Calculations on rock-salt InP ((110) plane strained biaxially by +1%, remaining dimensions unchanged) with hybrid DFT (HSE06) (remark: without LO-TO splitting) yield a maximum zone-center phonon frequency (no LO-TO splitting) of 144 cm-1. Measurements on unstrained InP (zincblende, F-43m) find a highest zone-centre phonon of 308.2 cm⁻¹ (4.2 K, quoted from earlier work).